DFT results

When Hf₄Zr₈C₈S₅ (space group R3m) is calculated with r2SCAN, the net spin moment is 0.00 μB/atom.
We ran r2SCAN on VW (space group Cmmm) and found that its net spin moment is 0.00 μB/atom.
When Ca2Os3Zn (space group P63/mmc) is calculated with LDA, the net spin moment is 0.00 μB/atom.
When Zr12Au4C9Bi6 (space group P31m) is calculated with r2SCAN, the net spin moment is 0.00 μB/atom.
We ran r2SCAN+rVV10 on BeGaAsTe (space group P222₁) and found that its net spin moment is 0.00 μB/atom.
We ran HSE06+D3 on La₂SeS₂ (space group Pnma) and found that its net spin moment is 0.00 μB/atom.
When CaY₂Zr₂C₃ (space group P6₃/mmc) is calculated with r2SCAN, the net spin moment is 0.00 μB/atom.
We ran r2SCAN on Rh₆PdHg₃Ga₆ (space group P4/mmm) and found that its net spin moment is 0.00 μB/atom.
We ran r2SCAN+rVV10 on Tl₂Cd₇Te₁₀ (space group C2) and found that its net spin moment is 0.00 μB/atom.
We ran r2SCAN+U on Rb₁₂AuU₅Br₃₆ (space group P1̄) (remark: the magnetic order is undecided) and found that its net spin moment is 0.17 μB/atom.
When Ni₄Al₃Ge (space group Im3̄m) is calculated with LDA, the net spin moment is 0.00 μB/atom.
We ran r2SCAN+rVV10 on Pb2MoO4(SO4) (space group I-4) and found that its net spin moment is 0.00 μB/atom.
We ran HSE06 on Li4HfZrO6 (space group C2) and found that its net spin moment is 0.00 μB/atom.
We ran r2SCAN on Y₂₃Ir₂₀ (space group R3̄m) and found that its net spin moment is 0.00 μB/atom.
When ErCoSi (space group P4/nmm) is calculated with r2SCAN (remark: 4f moments left out), the net spin moment is 0.00 μB/atom.
When Ca₂Cu₆Pt₇AuO₂₄ (space group P1̄) is calculated with r2SCAN (remark: the magnetic order is undecided), the net spin moment is 0.12 μB/atom.
When Sc₂Ti₂N₄H (space group Fd3̄m) is calculated with r2SCAN, the net spin moment is 0.00 μB/atom.
When Li3CaMgPN4 (space group P21/m) is calculated with HSEsol, the net spin moment is 0.00 μB/atom.
When Ba₄AgTa₃O₁₂ (space group R3̄) is calculated with r2SCAN, the net spin moment is 0.00 μB/atom.
When PbYIn₉Hf(BO₃)₁₂ (space group P3) is calculated with r2SCAN, the net spin moment is 0.00 μB/atom.
We ran r2SCAN+rVV10 on K3NaMgCl6 (space group R-3c) and found that its net spin moment is 0.00 μB/atom.
We ran r2SCAN on SrCo₂Al₉ (space group P6/mmm) and found that its net spin moment is 0.00 μB/atom.
We ran r2SCAN+rVV10 on CdHfO₃·H₂O (space group Amm2) and found that its net spin moment is 0.00 μB/atom.
We ran HSE06 on Ba₂HoGaSe₅ (space group Pnma) (remark: 4f moments left out) and found that its net spin moment is 0.00 μB/atom.
We ran rev-vdW-DF2 on GaO (space group P-6m2) and found that its net spin moment is 0.00 μB/atom.
We ran r2SCAN on TaW3N6 (space group P63/mcm) and found that its net spin moment is 0.00 μB/atom.
Measurements on BaRuO3 (3C cubic perovskite, Pm-3m) find a saturation moment per atom of 0.16 μB. When BaRuO3 (space group Pmn21) is calculated with r2SCANh, the net spin moment is 0.00 μB/atom.
When CsLa₃Ir₃Si₁₀ (space group Amm2) is calculated with r2SCAN, the net spin moment is 0.00 μB/atom.
When In11IrSi12Se36 (space group P321) is calculated with HSE06+D3, the net spin moment is 0.00 μB/atom.
When KRh₈Ga₆Bi₂ (space group P4/mmm) is calculated with r2SCAN, the net spin moment is 0.00 μB/atom.
We ran r2SCAN on Sr₇In₃O₂ (space group Cmmm) (remark: the magnetic order is undecided) and found that its net spin moment is 0.02 μB/atom.
When Cu9O10 (space group C2/m) is calculated with r2SCAN+U+rVV10 (remark: the magnetic order is undecided), the net spin moment is 0.00 μB/atom.